First-principles data

When rhombohedral PbRuO₃ (lead ruthenium oxide) (space group R3m) is calculated with PET-OMat-S (machine-learned potential), the volume is 12.8 Å³ per atom.
When InGaSSe (space group P-3m1) (+1.2% biaxial strain in the (0001) plane) is calculated with r²SCAN, the calculated smallest direct gap is 0.804 eV.
When beta-Br₄Si (at 1 GPa) is calculated with r2SCAN+D3(BJ), the volume is 30.3 Å³ per atom. In the lab, Br4Si (P21/c) at ambient pressure shows a volume of 33.91 Å³/atom (147 K, diffraction).
When orthorhombic Hf₂TiRuN₄ (hafnium titanium ruthenium nitride) (space group Pmmm) (at 6 GPa) is calculated with LDA, the density of states within about 0.2 eV of the Fermi level is 0.468 states/eV per atom.
When monoclinic intermetallic BaScGa₈ (space group C2/m) is calculated with SCAN (remark: doubtful: it includes the strain energy of another functional's geometry), the formation energy is -0.38 eV per atom.
When Pb2GaVO6 (space group P4/mmm) (at 4 GPa) is calculated with PBE, the lattice constant a is 3.887 Å, the lattice constant c is 7.834 Å, the density is 8.855 g/cm³ and the mean distance to the nearest neighbour is 2.057 Å.
We ran PBEsol on an ultrathin sheet of AlAs₂Br₂Nb (-0.8% biaxial strain in its plane) and found that its mean distance to the nearest neighbour is 2.518 Å, its height between the outermost atoms is 3.358 Å, its shortest distance from Br to its first shell of neighbours is 2.606 Å and its longest distance from Br to its first shell of neighbours is 2.767 Å.
When orthorhombic AsNi₂Si (space group Pmn2₁) is calculated with r²SCAN (remark: doubtful: it relaxed to a cell whose proportions differ from the given one's by over 8%), the formation energy is -0.34 eV per atom.
When rhombohedral ordered In₀.₂Al₀.₈P (space group R3m) is calculated with PBEsol, the volume is 21.4 Å³ per atom.
When trigonal HfSSe (space group P3m1) is calculated with LDA, the calculated band gap is 0.30 eV.
When hexagonal MgS (magnesium sulfide) (space group P6₃mc) (-1% biaxial strain in the (0001) plane) is calculated with LDA, the mean electron effective mass is 0.25 electron masses.
We ran r2SCAN+D3(BJ) on Al4TeSeS2 (space group P3m1) (at 1.5 GPa) and found that its change in volume is -4.468 %.